First-principles data

We ran r2SCAN+rVV10 on Mn$_2$TiB$_6$ [R$\bar{3}$m] and found that its density of states N(E) averaged over approximately E$_F$ ± 0.4 eV is 0.278 states/eV per atom, its spin polarisation in the vicinity of the Fermi level is 44.14 % and its maximum atom-resolved spin moment is 3.072 μ_B. We ran DFT (PBE) on AuLi$_3$ [Fm$\bar{3}$m] and found that its density of states N(E) averaged over approximately E$_F$ ± 0.4 eV is 0.331 states/eV per atom. We ran DFT (PBEsol) on CuAg$_5$Ge$_2$ [Pmm2] and found that its density of states N(E) averaged over approximately E$_F$ ± 0.4 eV is 0.265 states/eV per atom. We ran DFT-LDA on neutral H$_\text{i}$ in RhMnP$_4$ [P2/m] (24-site supercell) and found that its density of states N(E) averaged over approximately E$_F$ ± 0.4 eV is 0.247 states/eV per atom. When a 2D sheet of Sn$_2$TaS$_3$Se$_3$ is calculated with r2SCAN meta-GGA, the density of states N(E) averaged over approximately E$_F$ ± 0.4 eV is 0.220 states/eV per atom. When Al$_2$CuMg [Cmcm] is calculated with r2SCAN+rVV10, the density of states N(E) averaged over approximately E$_F$ ± 0.4 eV is 0.248 states/eV per atom. When neutral Vac$_\text{Nb}$ in NbTaVC$_3$ [P3m1] (24-site supercell) is calculated with r2SCAN meta-GGA, the density of states N(E) averaged over approximately E$_F$ ± 0.4 eV is 0.325 states/eV per atom. When neutral V$_\text{Ge}$ in ordered Ge$_{0.5}$SiSn$_{0.5}$C [P3m1] (24-site supercell) is calculated with optB88-vdW, the density of states N(E) averaged over approximately E$_F$ ± 0.4 eV is 0.208 states/eV per atom. We ran r2SCAN meta-GGA on neutral V$_\text{Si}$ (site 1 of 4) in PdPt$_2$IrSi$_4$ [Pm] (32-site supercell) and found that its density of states N(E) averaged over approximately E$_F$ ± 0.4 eV is 0.244 states/eV per atom. When Cl$_\text{P}$ in NbAsP [C2/m] (1-in-12 replacement) is calculated with DFT (PBE), the density of states N(E) averaged over approximately E$_F$ ± 0.4 eV is 0.223 states/eV per atom. We ran DFT (PBEsol) on Fe$_3$Li$_3$TeO$_8$ [R$\bar{3}$m] (remark: doubtful) and found that its density of states N(E) averaged over approximately E$_F$ ± 0.4 eV is 0.398 states/eV per atom and its spin polarisation in the vicinity of the Fermi level is -86.27 %. We ran SCAN on Nb$_\text{Ta}$ in TaBaO$_3$ [Pm$\bar{3}$m] (25% Nb doping) and found that its density of states N(E) averaged over approximately E$_F$ ± 0.4 eV is 0.246 states/eV per atom. When NiPtCoFe [Pmmm] is calculated with LAK, the density of states N(E) averaged over approximately E$_F$ ± 0.4 eV is 0.461 states/eV per atom, the spin polarisation in the vicinity of the Fermi level is -48.92 % and the maximum atom-resolved spin moment is 3.306 μ_B. When Cl substituting for Te in InNbSe2Te2 [P2/m] (1 in 8) is calculated with PBE+D3(BJ), the density of states N(E) averaged over approximately E$_F$ ± 0.4 eV is 0.419 states/eV per atom. When Si$_\text{Al}$ (next to 12 Al) in Al$_2$Zn [P$\bar{3}$m1] (1-in-16 replacement) is calculated with PBE+D3, the density of states N(E) averaged over approximately E$_F$ ± 0.4 eV is 0.361 states/eV per atom. We ran DFT (PBE) on antifluorite Be$_2$B and found that its density of states N(E) averaged over approximately E$_F$ ± 0.4 eV is 0.249 states/eV per atom. When neutral V$_\text{Pt}$ (site 3 of 4) in PtSSe [P3m1] (36-site supercell) is calculated with PBE+D3(BJ), the density of states N(E) averaged over approximately E$_F$ ± 0.4 eV is 0.302 states/eV per atom. We ran AM05 on F$_\text{O}$ (6-fold site) in Ti$_2$NaO$_3$ [P$\bar{3}$m1] (8.33% F doping) and found that its density of states N(E) averaged over approximately E$_F$ ± 0.4 eV is 0.390 states/eV per atom. When neutral Li$_\text{i}$ in ordered Sn$_{0.25}$Si$_{0.25}$Ge$_{0.5}$ [P3m1] (36-site supercell) is calculated with optB86b-vdW, the density of states N(E) averaged over approximately E$_F$ ± 0.4 eV is 0.137 states/eV per atom. We ran DFT (PBEsol) on Al substituting for Si (next to 1 Ge and 3 Si) in Si2CGe [R3m] (1 in 14) and found that its density of states N(E) averaged over approximately E$_F$ ± 0.4 eV is 0.193 states/eV per atom. When a neutral C vacancy in V2AlC MAX phase [P63/mmc] (32-atom cell) is calculated with vdW-DF-cx, the density of states N(E) averaged over approximately E$_F$ ± 0.4 eV is 0.606 states/eV per atom. We ran DFT (PBE) on Ni [Fm-3m] and found that its density of states N(E) averaged over approximately E$_F$ ± 0.4 eV is 1.451 states/eV per atom, its spin polarisation in the vicinity of the Fermi level is -64.31 % and its maximum atom-resolved spin moment is 0.659 μ_B. As measured, Ni (Fm-3m) has an ordered moment of 0.6 μB (for Ni, reduced to saturation at 0 K). We ran revTPSS on O substituting for N (site 3 of 3) in YSc5N6 [P-3m1] (16.7% O) and found that its density of states N(E) averaged over approximately E$_F$ ± 0.4 eV is 0.143 states/eV per atom. We ran optB88-vdW on Hf$_\text{Zr}$ in ReZrSi [P31m] (1-in-9 replacement) and found that its density of states N(E) averaged over approximately E$_F$ ± 0.4 eV is 0.272 states/eV per atom. We ran DFT-LDA on InGa$_2$SbBi$_2$ [P3m1] and found that its density of states N(E) averaged over approximately E$_F$ ± 0.4 eV is 0.090 states/eV per atom. We ran r2SCAN meta-GGA on CsCl-type MnHg [Pm-3m] and found that its density of states N(E) averaged over approximately E$_F$ ± 0.4 eV is 0.460 states/eV per atom and its maximum atom-resolved spin moment is 4.220 μ_B. Measurements on it find an ordered moment of 3.7 μB (powder, for Mn, neutron diffraction). When Pt$_2$Mn$_5$Re [P4/mmm] is calculated with r2SCAN meta-GGA, the density of states N(E) averaged over approximately E$_F$ ± 0.4 eV is 0.750 states/eV per atom, the spin polarisation in the vicinity of the Fermi level is -13.92 % and the maximum atom-resolved spin moment is 3.783 μ_B. We ran LAK on ordered W$_{0.75}$Mo$_{0.25}$Ge$_{0.25}$Si$_{1.75}$ [Pm] and found that its density of states N(E) averaged over approximately E$_F$ ± 0.4 eV is 0.097 states/eV per atom. When In$_\text{Zn}$ (8-fold site) in Zn$_5$V$_4$ [I4/mmm] (6.67% In doping) is calculated with DFT-LDA (remark: doubtful: the average over energy may be far from the value at the Fermi level itself, and can even change the other way), the density of states N(E) averaged over approximately E$_F$ ± 0.4 eV is 0.631 states/eV per atom. When Al$_3$Rh [Pm$\bar{3}$m] is calculated with DFT (PBE), the density of states N(E) averaged over approximately E$_F$ ± 0.4 eV is 0.305 states/eV per atom. We ran rSCAN on neutral Sn$_\text{Pd}$ (next to 3 Ag, 3 Pd and 5 Sn) in Sn$_2$AgPd$_2$ [P3m1] (30-site supercell) and found that its density of states N(E) averaged over approximately E$_F$ ± 0.4 eV is 0.302 states/eV per atom. When Al$_4$Ni$_3$Co [Im$\bar{3}$m] is calculated with DFT-LDA, the density of states N(E) averaged over approximately E$_F$ ± 0.4 eV is 0.544 states/eV per atom and the maximum atom-resolved spin moment is 0.000 μ_B.